DFT results

Mg2Pb (space group Fm-3m)
functional: CHGNet 0.3.0 (machine-learned potential)
incompressibility: 30 GPa
measured: bulk modulus 38.6 GPa

TiWRuCu (space group P4mm)
functional: PET-OMat-S (machine-learned potential)
incompressibility: 194 GPa

Y$_2$ScAlN$_4$ (space group I4/mmm, tetragonal)
functional: PBE
incompressibility: 173 GPa

zinc-blende GaAs (space group F-43m)
functional: PET-OMAD-S (machine-learned potential)
incompressibility: 64 GPa
measured: bulk modulus 75 GPa (cubic)

Li$_3$Zn (space group Fm-3m, cubic), lattice fixed to that of Li$_3$Au
functional: PBEsol
incompressibility: 31 GPa

NbWTi2O8 (space group P2/m)
functional: PET-OMAD-S (machine-learned potential)
incompressibility: 231 GPa

GaSc$_4$N$_5$ (space group R-3m, rhombohedral)
functional: PET-OMAD-S (machine-learned potential)
incompressibility: 193 GPa

SnGeSi$_6$ (space group P-42m, tetragonal)
functional: PBE
incompressibility: 75 GPa

hcp Sn (space group P63/mmc)
functional: GFN1-xTB (tight binding)
incompressibility: 186 GPa
measured: Sn (I41/amd): bulk modulus 52 GPa (commercial purity)

vacancy-ordered double perovskite Rb$_2$SnBr$_6$ (space group Fm-3m, cubic)
functional: PET-OMat-S+D3(BJ) (machine-learned potential)
incompressibility: 15 GPa
measured: bulk modulus 13.3 GPa (Brillouin scattering / ultrasonics)

In6AlP3Sb4 (space group R3m)
functional: PBEsol
incompressibility: 52 GPa

B2 NiTi (space group Pm-3m, cubic)
functional: PET-OMat-S (machine-learned potential)
incompressibility: 154 GPa
measured: bulk modulus 140 GPa (B2)